crystal & symmetry & system & method & remark & result & experimental value \\
\hline
EuO & Fm-3m & (110) surface, 7.0 Å film & PBEsol & doubtful & electronic DOS in a window of about ±0.2 eV centered on the Fermi energy 0.854 states/eV per atom; spin polarization around the Fermi energy 92.32 % & - \\
rock-salt indium nitride & Fm-3m & (001) face, t_film = 9.3 Å & r2SCAN & - & electronic DOS in a window of about ±0.2 eV centered on the Fermi energy 0.123 states/eV per atom & - \\
Ba & Fm-3m & - & MS2 & - & electronic DOS in a window of about ±0.2 eV centered on the Fermi energy 1.615 states/eV per atom; ⟨vF⟩ 2.309 10⁵ m/s & - \\
TiGeSi & C2/c & (001) face, t_film = 10.7 Å & PBEsol & - & electronic DOS in a window of about ±0.2 eV centered on the Fermi energy 0.623 states/eV per atom & - \\
TiWRh2 & P4/mmm & - & WC & - & electronic DOS in a window of about ±0.2 eV centered on the Fermi energy 0.875 states/eV per atom; ⟨vF⟩ 3.920 10⁵ m/s & - \\
1T-tantalum disulfide & P-3m1 & 2D form, layer count 2 & r2SCAN & - & electronic DOS in a window of about ±0.2 eV centered on the Fermi energy 0.518 states/eV per atom & - \\
Y & - & (0001) film, about 11 Å thick, with Hf for the outermost Y & PBEsol & - & electronic DOS in a window of about ±0.2 eV centered on the Fermi energy 2.129 states/eV per atom & - \\
B2 nickel monoaluminide & - & (110) face, t_film = 10.1 Å & PW91 & - & electronic DOS in a window of about ±0.2 eV centered on the Fermi energy 0.506 states/eV per atom & - \\
palladium monosilicide & P213 & (001) face, t_film = 4.9 Å & PBEsol & - & electronic DOS in a window of about ±0.2 eV centered on the Fermi energy 0.293 states/eV per atom & - \\
Co & Fm-3m & - & r2SCAN & - & electronic DOS in a window of about ±0.2 eV centered on the Fermi energy 0.643 states/eV per atom; ⟨vF⟩ 5.485 10⁵ m/s; spin polarization around the Fermi energy -59.82 %; largest atomic spin magnetic moment 1.969 μB & Co (cubic close-packed (fcc), nanocrystalline, Fm-3m): ordered moment = 1.8 μB (film, 21.6 nm, for Co, 300 K, SQUID magnetometry) \\
AlCu & - & (110)-oriented slab, around 8 angstroms thick, outermost aluminum swapped out for indium & PBEsol & doubtful & electronic DOS in a window of about ±0.2 eV centered on the Fermi energy 0.306 states/eV per atom & - \\
hcp zirconium & - & (0001) face, t_film = 15.5 Å & r2SCAN & - & electronic DOS in a window of about ±0.2 eV centered on the Fermi energy 1.181 states/eV per atom & - \\
NiAl6 & R-3m & (11-20) face, t_film = 7.0 Å & r2SCAN & - & electronic DOS in a window of about ±0.2 eV centered on the Fermi energy 0.406 states/eV per atom & - \\
CoCu3 & Pm-3m & (111) surface, 6.1 Å film & revPBE & - & electronic DOS in a window of about ±0.2 eV centered on the Fermi energy 0.995 states/eV per atom; spin polarization around the Fermi energy -67.34 %; largest atomic spin magnetic moment 1.460 μB & - \\
L10 FeNi & P4/mmm & (110) surface, 5.2 Å film & AM05 & - & electronic DOS in a window of about ±0.2 eV centered on the Fermi energy 0.964 states/eV per atom; spin polarization around the Fermi energy -63.69 %; largest atomic spin magnetic moment 2.912 μB & - \\
In2PAs & - & (11-20) film, about 10 Å thick ({110} on the underlying cubic axes), with Sb for the outermost In & PW91 & - & electronic DOS in a window of about ±0.2 eV centered on the Fermi energy 0.672 states/eV per atom & - \\
Si2CGe & P3m1 & (11-20) surface, 5.1 Å film & MS2 & - & electronic DOS in a window of about ±0.2 eV centered on the Fermi energy 0.417 states/eV per atom & - \\
CdI2-type platinum diselenide & - & - & PBE & - & electronic DOS in a window of about ±0.2 eV centered on the Fermi energy 0.244 states/eV per atom & - \\
W4Ag & I4/mmm & (110) face, t_film = 6.8 Å & LDA & - & electronic DOS in a window of about ±0.2 eV centered on the Fermi energy 0.959 states/eV per atom & - \\
AlB2-type CaGa2 & P6/mmm & (11-20) face, t_film = 8.6 Å & PBE & - & electronic DOS in a window of about ±0.2 eV centered on the Fermi energy 0.819 states/eV per atom & - \\
NbAsP & C2/m & (100) face, t_film = 11.9 Å & r2SCAN & - & electronic DOS in a window of about ±0.2 eV centered on the Fermi energy 0.255 states/eV per atom & - \\
CuAu-type NaBi & - & - & r2SCAN & - & electronic DOS in a window of about ±0.2 eV centered on the Fermi energy 0.339 states/eV per atom; ⟨vF⟩ 11.37 10⁵ m/s & - \\
Sr2CuO2Br2 & I4/mmm & (100) surface, 8.0 Å film & PBE & - & electronic DOS in a window of about ±0.2 eV centered on the Fermi energy 0.375 states/eV per atom & - \\
Nb2Mn & P-3m1 & (0001) surface, 11.4 Å film & PBE & doubtful & electronic DOS in a window of about ±0.2 eV centered on the Fermi energy 1.036 states/eV per atom & - \\